DFT (PBEsol) gives ordered Mg0.6Zn0.4O (C2/m) a computed band gap of 2.32 eV. In the lab, unstrained BaTiO3 (P4mm) shows a band gap of 3.2 eV. PBE0 predicts that rhombohedral BaTiO3 (under biaxial strain of +3% in the (0001) plane) has a computed band gap of 4.88 eV. HSE06@PBE gives ordered Ge0.5Si2.5N4 (Pm) (+2.4% equibiaxial strain in (010), other strain components zero) a computed band gap of 5.03 eV. HSE06@PBE predicts that HfZr2SnO8 (Amm2) (shear strain of +6.75% between the [001] and [100] directions) has a computed band gap of 4.67 eV. HSE03 predicts that InGa3PAs3 (Pmm2) (+1.5% uniaxial strain parallel to [010]) has a computed band gap of 0.75 eV. HSE06 hybrid DFT predicts that SrCaHf2O6 (P4/mmm) has a computed band gap of 5.32 eV. revTPSS predicts that ScTaN2 (P63/mmc) (shear strain of +2.25% between the [11-20] and [0001] directions) has a computed band gap of 0.00 eV. r²SCAN+rVV10 predicts that Pd3CoSe2Te2 (P3m1) (-1.2% biaxial strain in the (0001) plane) has a computed band gap of 0.00 eV. DFT (PBE) predicts that Ca2TiSnO6 (P4/mmm) has a computed band gap of 1.86 eV. HSE06 hybrid DFT predicts that Ga3AlAs2Bi2 (Cm) (remark: doubtful: the step to a band edge, which was taken from another method's bands, may not hold here) has a computed band gap of 0.00 eV. When unstrained ZnO (P63mc) is measured, the band gap is 3.2 eV (300 K). HSE06@PBE gives ZnO (using the MgO cell parameters) a computed band gap of 2.62 eV. HSE06@PBE predicts that ordered Ga0.5Al0.5N (P3m1) (25% unlike-species pairs, P3m1 ordering) has a computed band gap of 3.88 eV. DFT (PBEsol) gives CoNiB (Fmmm) (-3.6% biaxial strain in the (100) plane) a computed band gap of 0.00 eV. r2SCAN meta-GGA predicts that ordered Hf0.75Zr0.25N (C2/m) has a computed band gap of 0.00 eV. r2SCAN meta-GGA predicts that Ti6BC3 (Amm2) (using the Mo6BC3 cell parameters) has a computed band gap of 0.00 eV. DFT-LDA gives TaVCN (P4/mmm) a computed band gap of 0.00 eV. HSE06@PBE predicts that WMoSSe3 (Cm) (shear strain of +5.4% between the [010] and [100] directions) (remark: doubtful: the k-points may have missed a band edge, or a crossing of bands) has a computed band gap of 1.20 eV. r2SCAN meta-GGA predicts that CoAuSn8 (C222) (using the PdAuSn8 cell parameters) has a computed band gap of 0.00 eV. In experiments on H2CdO2 (P-3m1), the band gap is 4.45 eV (nanostructure, 40 nm, optical absorption). PBE+D3(BJ) gives H2CdO2 (P-3m1) (+1% biaxial strain in the (0001) plane, other dimensions held) a computed band gap of 1.65 eV. r2SCAN meta-GGA predicts that NaMnO2 (P-1) (-0.5% uniaxial strain parallel to [001]) has a computed band gap of 2.23 eV. DFT (PBEsol) gives ordered W0.5Mo0.5O3 (C2/m) a computed band gap of 0.21 eV. As measured, unstrained MoP (P-6m2) has a band gap of 0 eV (a metal, no gap). r2SCAN meta-GGA predicts that MoP (P-6m2) (-1.5% equibiaxial strain in (0001), other strain components zero) has a computed band gap of 0.00 eV. DFT-LDA predicts that Pt2MnGa (Fm-3m) has a computed band gap of 0.00 eV. mBJ gives CdHg2Se3 (Imm2) a computed band gap of 0.64 eV. DFT (PBEsol) predicts that AgGaSn (I4mm) (+2% equibiaxial strain in (001), other strain components zero) has a computed band gap of 0.00 eV. In the lab, InN (P63mc) at ambient pressure shows a band gap of 0.7 eV (approximate). DFT (PBEsol) gives InN (P-6m2) (pressurized to 3 GPa) a computed band gap of 0.00 eV. PBE0@PBE gives CdZn3S3Se (P3m1) a computed band gap of 3.21 eV. In the lab, unstrained LaAlO3 (perovskite, R-3c) shows a band gap of 5.6 eV. RPBE+D3 predicts that cubic LaAlO3 (Pm-3m) (+2% biaxial strain in the (111) plane) has a computed band gap of 3.44 eV. HSE06 hybrid DFT gives ReMoO6 (P4212) a computed band gap of 0.00 eV. DFT (PBEsol) gives TaV2RuCN3 (P3m1) a computed band gap of 0.00 eV. HSE06@PBE gives Au2Na3Ag3Se4 (Cm) a computed band gap of 1.29 eV. HSE06@PBE predicts that MgCdSn2O6 (R3) (+1.5% biaxial strain in the (10-10) plane, other dimensions held) has a computed band gap of 3.18 eV.